Computed values

Crystal, Symmetry, Case, Method, Result, observed
La2NH3, P-3m1, -, r²SCANh, magnetic moment 0.00 μ_B/atom, -
KSbF6, P-31c, -, HSE06, mean atomic volume 21.8 Å³/atom, -
SnLi2N2, P-3m1, -, r²SCAN+rVV10, magnetic moment 0.00 μ_B/atom, -
Ta2BaSe4, Cmm2, -, r²SCAN+rVV10, incompressibility 72 GPa, -
Sc2YYbO6, Pmc2_1, -, r²SCAN, enthalpy of formation -3.73 eV atom⁻¹, -
CoPrCaO4, I4mm, -, r²SCAN+U, calculated density 6.03 g/cm3; energy above the convex hull of competing phases 21 meV atom⁻¹, -
ThPbO3, P4/nmm, -, r²SCANh, calculated band gap 3.30 eV, -
iron dioxide, Pbca, -, r²SCAN+U, calculated density 5.28 g/cm3; energy above the convex hull of competing phases 331 meV atom⁻¹; total density of states (TDOS) at EF 0.13 per eV per atom, -
MnTi6WO16, Pmmm, -, r²SCAN+U, mean atomic volume 10.7 Å³/atom, -
magnesium tantalate, P4_2/mnm, compare: structure, LDA against the same structure, total energy in the local density approximation minus that of the lower structure in the attempt's report 3 meV atom⁻¹, -
HfCs2Te3, C2/m, -, GGA-PBE, calculated minimum direct band gap 1.10 eV, -
FeMn2VB, Cmcm, -, r²SCAN, mean atomic volume 11.4 Å³/atom, -
CeAl2, Fd-3m, -, r²SCAN, mean atomic volume 21.1 Å³/atom, volume 21.74 Å³/atom (diffraction)
pyrite-type ruthenium disulfide, -, -, r²SCAN, calculated density 6.14 g/cm3; E_coh per atom 4.77 eV atom⁻¹, "density 6.248 g/cm³ (laurite, X-ray density), cohesive energy 4.87 eV per atom (heats of formation)"
TaHfScO6, P4_2nm, -, r²SCAN+rVV10, incompressibility 223 GPa, -
LaRh3B2, P6/mmm, compare: mixture, LDA against the same mixture, E(compound) − E(competing-phase mixture) in DFT-LDA -8 meV atom⁻¹, -
OsRe2C, P-3m1, -, r²SCAN, mean atomic volume 12.2 Å³/atom, -
BiCdO2Br, Cmcm, -, r²SCAN+D4, calculated density 7.54 g/cm3, -
MgCaLi2F6, P2_1, -, r²SCAN, mean atomic volume 11.1 Å³/atom, -
IrLi6RbO6, R-3m, -, r²SCAN, calculated band gap 0.20 eV, -
Po2S3, Pnma, -, r²SCAN, enthalpy of formation 0.01 eV atom⁻¹, -
Y2GaAl7, C2/m, -, r²SCAN, mean atomic volume 18.8 Å³/atom, -
NbMgNa3O5, P-1, -, r²SCAN, calculated band gap 4.39 eV, -
zinc-blende BP, F-43m, -, r²SCAN, calculated density 2.97 g/cm3; energy above the convex hull of competing phases -294 meV atom⁻¹; E_coh per atom 5.27 eV atom⁻¹, "density 2.91 g/cm³ (zincblende), cohesive energy 5.04 eV per atom (heats of formation)"
barium zirconium borate, R-3m, start: r²SCAN, GW (G₀W₀@r²SCAN), calculated band gap 6.68 eV, -
AgYS2, R-3m, -, HSE06, calculated band gap 2.99 eV, -
K3Nb5O10, C2, -, GGA-PBEsol, calculated band gap 0.00 eV, -
TaAgCs2S4, P-1, -, HSE06, calculated minimum direct band gap 3.19 eV, -
V2ScGeB4, P3m1, -, r²SCAN, maximum local magnetic moment 0.32 Bohr magnetons; μ_0M_s 0.00 T; absolute spin polarisation at the Fermi level 0.0 %; energy of the lowest non-ferromagnetic order relative to the ferromagnetic state -2 meV per magnetic atom, -
AuGdCe, Pnma, -, r²SCAN, calculated density 9.76 g/cm3; energy above the convex hull of competing phases 39 meV atom⁻¹; E_coh per atom 4.36 eV atom⁻¹; total density of states (TDOS) at EF 0.87 per eV per atom, -
HfYbNa2F8, I-4, -, r²SCAN, calculated density 5.75 g/cm3; energy above the convex hull of competing phases 19 meV atom⁻¹; E_coh per atom 5.20 eV atom⁻¹, -
Sn2RbCsI6, Fm-3m, -, HSEsol, calculated band gap 0.46 eV, "Cs0.5Rb0.5SnI3 (alloy, Pnma): band gap 1.5 eV (film, photoluminescence peak)"